First-principles data

With DFT (r2SCAN), we obtain for arsenic pentoxide (space group P4$_1$2$_1$2, #92) an ε$_∞$ of 3.37, an ionic part of the relative permittivity of 5.59, a real part of the refractive index of 1.83, a refractive index anisotropy (Δn) of 0.048, a reflectance R (hν < E$_g$) of 0.087 and an α$_e$ of 9.04 Å³ per formula unit.
With hybrid DFT (HSE06), we obtain for aluminate sodalite Al$_6$Ca$_4$O$_{12}$S an ε$_∞$ of 2.58, a real part of the refractive index of 1.61, a refractive index anisotropy (Δn) of 0.000, a reflectance R (hν < E$_g$) of 0.054 and an α$_e$ of 30.2 Å³ per formula unit.
With hybrid DFT (HSE06), we obtain for AlMoO$_9$P$_2$ (space group P4/ncc, #130) an ε$_∞$ of 2.81, a real part of the refractive index of 1.68, a refractive index anisotropy (Δn) of 0.055, a reflectance R (hν < E$_g$) of 0.064 and an α$_e$ of 15.2 Å³ per formula unit.
Calculations on AuBrF$_6$ (space group P2$_1$, #4) with r2SCAN and r2SCAN+rVV10 yield an ε$_∞$ of 2.83, an ionic part of the relative permittivity of 1.75, a real part of the refractive index of 1.68, a refractive index anisotropy (Δn) of 0.357, a reflectance R (hν < E$_g$) of 0.065 and an α$_e$ of 11.0 Å³ per formula unit.
With hybrid DFT (HSE06), we obtain for sodium chromium selenide (NaCr$_5$Se$_8$) (space group C2/m, #12) an ε$_∞$ of 10.2, a real part of the refractive index of 3.20, a refractive index anisotropy (Δn) of 0.448, a reflectance R (hν < E$_g$) of 0.274 and an α$_e$ of 54.2 Å³ per formula unit.
With r2SCAN+U and HSE06, we obtain for TaCoCa<sub>2</sub>O<sub>6</sub> (space group P2<sub>1</sub>/m, No. 11) an ε$_∞$ of 4.96, an ionic part of the relative permittivity of 48.4, a real part of the refractive index of 2.23, a refractive index anisotropy (Δn) of 0.256, a reflectance R (hν < E$_g$) of 0.145 and an α$_e$ of 15.8 Å³ per formula unit.
Calculations on yttrium gallium iridium oxide (YGaIrO$_6$) (space group P-31c, #163) with hybrid DFT (HSE06) yield an ε$_∞$ of 6.04, a real part of the refractive index of 2.46, a refractive index anisotropy (Δn) of 0.288, a reflectance R (hν < E$_g$) of 0.178 and an α$_e$ of 16.3 Å³ per formula unit.
With hybrid DFT (HSE06), we obtain for FeSnB$_2$O$_6$ (space group P-1, #2) an ε$_∞$ of 3.37, a real part of the refractive index of 1.84, a refractive index anisotropy (Δn) of 0.113, a reflectance R (hν < E$_g$) of 0.087 and an α$_e$ of 10.4 Å³ per formula unit.
Calculations on B-type aluminum metaphosphate with DFT (r2SCAN) yield an ε$_∞$ of 2.21, an ionic part of the relative permittivity of 2.08, a real part of the refractive index of 1.49, a refractive index anisotropy (Δn) of 0.020, a reflectance R (hν < E$_g$) of 0.038 and an α$_e$ of 12.5 Å³ per formula unit. In the lab, AlP3O9 (I-43d) shows a refractive index of 1.545 (powder, at 589 nm, grain immersion).
Calculations on copper zirconium sulfide (Cu$_4$ZrS$_4$) (space group I-42m, #121) with hybrid DFT (HSE06) yield an ε$_∞$ of 6.83, a real part of the refractive index of 2.61, a refractive index anisotropy (Δn) of 0.038, a reflectance R (hν < E$_g$) of 0.199 and an α$_e$ of 26.0 Å³ per formula unit.
With hybrid DFT (HSE06), we obtain for Cd$_4$Te$_3$S (space group Pmm2, #25) an ε$_∞$ of 6.69, a real part of the refractive index of 2.59, a refractive index anisotropy (Δn) of 0.019, a reflectance R (hν < E$_g$) of 0.196 and an α$_e$ of 39.9 Å³ per formula unit.
Calculations on K3O(NO2) (space group I4cm) with hybrid DFT (HSE06) yield an ε$_∞$ of 2.66, a real part of the refractive index of 1.63, a refractive index anisotropy (Δn) of 0.032, a reflectance R (hν < E$_g$) of 0.058 and an α$_e$ of 11.3 Å³ per formula unit.